{"compound": "ZrNbHf2Si4", "space_group": "#47", "method": "PET-OMat-S (machine-learned potential)", "ΔE_f [eV/atom]": -0.45}
{"compound": "Zr7P4O8", "space_group": "#2", "system": "+1.5% strain along the [010] axis, no transverse cell relaxation", "method": "DFT-r2SCAN", "strain-induced change in total energy [meV per atom]": 1.602, "uniaxial stress (tension positive) [GPa]": 2.342}
{"compound": "TiO2 (titanium dioxide)", "space_group": "#137", "method": "B3LYP", "calculated lowest direct bandgap [eV]": 4.273, "measured": "TiO2 (anatase, I41/amd): smallest direct gap 3.98 eV (experiment quoted from earlier work)"}
{"compound": "CsRbI8", "space_group": "#7", "system": "+2% isotropic strain within the (001) plane", "method": "DFT-PBE", "average volume per atom [Å3/atom]": 53.5}
{"compound": "Pb2ZrTiO6 (PZT 50/50)", "space_group": "#99", "method": "BLYP", "remark": "doubtful: it relaxed to a cell whose proportions differ from the given one's by over 8%", "average volume per atom [Å3/atom]": 15.5}
{"compound": "TiPS3", "system": "free-standing 2D crystal", "method": "DFT (LDA)", "remark": "doubtful", "density of states at the Fermi level [states/eV per atom]": 0.696, "largest on-site spin moment [Bohr magnetons]": 0.000, "spin polarisation of the electronic states near the Fermi level [%]": 40.79}
{"compound": "Se", "space_group": "C2/m", "method": "r2SCAN+rVV10", "remark": "doubtful", "near-Fermi-level density of states (DOS, window half-width ≈ 0.2 eV) [states/eV per atom]": 0.130}
{"compound": "Cr2Te3 (chromium(III) telluride)", "space_group": "#163", "system": "+3% biaxial (0001) strain at constant perpendicular cell length", "method": "DFT-PBEsol", "net spin moment [μB per atom]": 1.21, "measured": "unstrained Cr2Te3 (P-31c): net moment 0.8 μB/atom (from magnetisation measurements)"}
{"compound": "Cs2ZrWCl6", "space_group": "#164", "method": "DFT-PBE", "ρ [g cm⁻³]": 4.270, "average nearest-neighbor distance ⟨d_NN⟩ [Å]": 2.765, "unit-cell parameter a [Å]": 7.936, "cell length c [Å]": 5.373, "⟨d_NN⟩ (Zr site, 8-fold coordination) [Å]": 2.652}
{"compound": "PdIrGeSi", "space_group": "#31", "method": "PET-OMat-S (machine-learned potential)", "minimum optical phonon frequency ω_min at the Γ point (imaginary modes negative) [cm-1]": 85.36}
{"compound": "TiMoSe4", "space_group": "#187", "system": "+2% strain along the [0001] axis, no transverse cell relaxation", "method": "PBE+D3(BJ)", "average nearest-neighbor distance ⟨d_NN⟩ [Å]": 2.542, "shortest Ti–neighbor distance in the first coordination shell [Å]": 2.541, "longest center-to-vertex distance in the Ti coordination polyhedron [Å]": 2.541}
{"compound": "willemite-II silicon nitride", "system": "-1.5% isotropic strain within the (111) plane", "method": "DFT-PBE", "unit-cell parameter a [Å]": 6.440, "ρ [g cm⁻³]": 3.489, "average nearest-neighbor distance ⟨d_NN⟩ [Å]": 1.738, "shortest N–neighbor distance in the first coordination shell [Å]": 1.736, "longest center-to-vertex distance in the N coordination polyhedron [Å]": 1.750, "lattice strain Δd/d_0 of the (111) planes [%]": 0.673, "measured": "unstrained Si3N4 (phase not stated): density 3.1 g/cm³ (bulk)"}
{"compound": "CoAgCu2", "space_group": "#25", "system": "ε_[001] = +0.8%, uniaxial", "method": "DFT-PBEsol", "remark": "doubtful", "mean transverse normal strain [%]": -0.249}
{"compound": "Ni2AgSn", "space_group": "#225", "system": "ε_[111] = +1.5%, uniaxial", "method": "DFT (LDA)", "average volume per atom [Å3/atom]": 13.8}
{"compound": "cubic titanium carbide", "method": "PET-OMat-S (machine-learned potential)", "remark": "without LO-TO splitting", "highest optical phonon frequency at Γ [cm-1]": 467}
{"compound": "NbMoCo6", "space_group": "#187", "system": "-3.6% strain along the [11-20] axis, no transverse cell relaxation", "method": "DFT-PBE", "average nearest-neighbor distance ⟨d_NN⟩ [Å]": 2.424, "shortest Nb–neighbor distance in the first coordination shell [Å]": 2.474, "longest center-to-vertex distance in the Nb coordination polyhedron [Å]": 2.568}